Calculated properties

1. molybdenum sulfide selenide (MoSeS) (P$\bar{3}$m1, #164): r²SCAN+D4 G 28 GPa, modulus of elasticity 70 GPa
2. Ni2NbGa (P63/mmc), (11-20) surface: r2SCAN meta-GGA work function 4.8 eV
3. Ca$_{2}$CdSb$_{2}$ (Pnma, #62), wavelength: 430, thickness: 400, diameter: 20, bias: 0.8, gap: HSE06, bands: semilocal, shift: 0.38: HSE06, with r²SCAN's spin-orbit correction and a shift set by hand (remark: with an input set by hand) theoretical photodiode E$_{g}$ 0.83 eV
4. ZnIn$_{2}$SnSb$_{4}$ (I$\bar{4}$2m, #121): r2SCAN meta-GGA crystal density 5.60 g/cm³, energy relative to the most stable decomposition products 6 meV atom⁻¹, cohesive energy per atom 2.64 eV/atom, D(E$_{F}$) 0.00 per eV per atom
5. GaAlO3 (Pna21): G0W0 with spin-orbit coupling theoretical bandgap 6.5 eV; vs experiment: GaAlO3 (alloy, R-3c): band gap 6.45 eV (film, XPS energy-loss onset)
6. NaCl-type scandium bismuthide: DFT (PBEsol) cell volume per atom 26 A^3/atom
7. FeRh2Se4 (C2/m): r2SCAN meta-GGA crystal density 7.18 g/cm³, energy relative to the most stable decomposition products 41 meV atom⁻¹, cohesive energy per atom 4.11 eV/atom
8. NiSeO$_{4}$·H$_{2}$O (C2/c, #15): r²SCAN+U G 30 GPa, modulus of elasticity 76 GPa
9. FeZrSbO$_{6}$ (P2$_{1}$/c, #14), (021) slab: r2SCAN meta-GGA VBM depth below vacuum 6.6 eV
10. La$_{2}$InSi$_{2}$ (Pbam, #55): r2SCAN meta-GGA r2SCAN resistivity of a square wire of width 8 nm at 300 K, including any spin-orbit correction 50.3 micro-ohm cm, τ$_{Drude}$ (300 K, r2SCAN, SOC-corrected where applicable) 12.3 fs, r2SCAN Ziman electron-phonon resistivity at 77 K, SOC-corrected where applicable 10.01 micro-ohm cm, plasma frequency (r2SCAN, with any SOC correction) 2.60 eV, phonon-limited temperature coefficient of resistivity α (300 K) 0.361 % per K, resistivity along the most resistive direction divided by that along the least resistive (r²SCAN, any spin-orbit correction included) 3.65
11. InGa$_{2}$P$_{3}$ (Imm2, #44): r2SCAN meta-GGA r2SCAN-calculated ε$_{inf}$ 9.48
12. GaCrO$_{3}$ (C2/m, #12), element: Ga: harmonic phonons in HSE06 (as a correction to r²SCAN's, with PBEsol+U's Born charges) per-axis RMS thermal displacement of Ga atoms at 0 K from HSE06 0.0353 Å, per-axis RMS thermal displacement of Ga atoms at 298 K from HSE06 0.061 Å